Calculated properties

Compound	Symmetry	Case	Theory	Remark	Result	measured
tetragonal Hf4Zr8AgAu3	No. 139	-	SevenNet-l3i5 (machine-learned potential)	-	volume 21.6 Å³ per atom	-
hexagonal Mg3La3PdAu2	No. 189	-	DFT-HSE06	doubtful: it includes the strain energy of another functional's geometry	heat of formation -0.70 eV per atom	-
TaAlSi	-	(0001) film, about 11 Å thick, with Ga for the outermost Al	DFT-PBEsol	doubtful: the average over energy may be far from the value at the Fermi level itself, and can even change the other way	mean density of states in a window of roughly ±0.2 eV centred on E_F 0.492 states/eV per atom	-
(100) tetragonal Ti5IrGa2 surface	No. 139	6.8 Å film	DFT-HSE06	-	mean density of states in a window of roughly ±0.2 eV centred on E_F 0.651 states/eV per atom	-
rhombohedral Co2NiCu2	No. 166	-	EAM (force field)	-	Voigt–Reuss–Hill shear modulus 63.44 GPa; polycrystalline Young's modulus (Hill) 166.6 GPa; elastic tensor component C11 263.2 GPa; elastic tensor component C12 107.5 GPa; elastic tensor component C13 80.66 GPa; elastic tensor component C33 270.6 GPa	-
GaB5P6	P1	Hg substituting for B (site 3 of 5), 1 in 10	DFT-HSE06	-	substitutional energy 3.51 eV	-
hexagonal Hf4GaSnN2	No. 187	point defect Ta_Hf (site 2 of 2), 1 in 16	r²SCAN+SOC	-	mean density of states in a window of roughly ±0.4 eV centred on E_F 0.351 states/eV per atom	-
monoclinic Cd2ZnS3	No. 8	-	BEEF-vdW	-	computed widest band gap in the vicinity of the Fermi level 1.289 eV; computed HOMO-LUMO gap 1.289 eV	-
monoclinic Pt4CuSn	No. 12	-	r²SCAN+D3(BJ)	-	mean density of states in a window of roughly ±0.2 eV centred on E_F 0.462 states/eV per atom	-
(010) monoclinic NbMo5 surface	No. 12	8.9 Å film	WC	doubtful: it includes the strain energy of another functional's geometry	surface energy 3.11 J/m^2	-
(110) cubic V3Al surface	No. 225	6.4 Å film	DFT-PBEsol	-	surface energy 2.49 J/m^2	-
monoclinic Ta2PtPd4	No. 12	-	SOGGA	-	mean density of states in a window of roughly ±0.2 eV centred on E_F 0.506 states/eV per atom	-
monoclinic Ti5Nb3C4	No. 8	neutral point defect B_i, 24-atom cell	DFT-r2SCAN	-	mean density of states in a window of roughly ±0.4 eV centred on E_F 0.513 states/eV per atom	-
HgP2	P63/mmc	(11-20) surface, 8.2 Å film	DFT-r2SCAN	-	workfunction 4.73 eV	-
YSeF	P63/mmc	(11-20) surface, 9.9 Å film	PET-MAD-S 1.6 (machine-learned potential)	-	surface energy 0.87 J/m^2	-
tetragonal SrAu5Ga	No. 119	-	DFT-PBEsol	-	heat of formation -0.42 eV per atom	-
tetragonal AuCu4Mg4	No. 139	-	DFT-HSE06	-	heat of formation -0.14 eV per atom	-
trigonal Zr5Te6	No. 164	point defect Bi_Zr (site 2 of 4), 1 in 15	DFT (LDA)	-	mean density of states in a window of roughly ±0.4 eV centred on E_F 0.637 states/eV per atom	-
(001) monoclinic MoGe2O6 surface	No. 15	7.9 Å film	DFT-r2SCAN	-	workfunction 5.59 eV	-
hcp Ag	P63/mmc	-	DFT-r2SCAN	-	unit-cell edge length a 2.902 Å; unit-cell parameter c 4.753 Å; ρ 10.33 g/cc; mean nearest-neighbour (NN) spacing 2.902 Å; Ag–neighbour distance averaged over the 12 closest atoms 2.905 Å	a = 2.93, c = 4.79 Å (diffraction); Ag (cubic close-packed, Fm-3m): density = 10.5 g/cm³
(100) tetragonal BaCuBiAs surface	No. 129	10.9 Å film	DFT-HSE06	-	workfunction 3.81 eV	-
Ca2Hf3O8	C2/m	(100) surface, 15.7 Å film	OFR2	-	valence band maximum below the vacuum level 4.01 eV	-
(100) tetragonal SrCuZnGe2 surface	No. 129	8.6 Å film	DFT-HSE06	-	computed energy band gap 0.00 eV	-
(010) monoclinic Ta2SnO6 surface	No. 12	7.7 Å film	DFT (LDA)	-	valence band maximum below the vacuum level 6.00 eV	-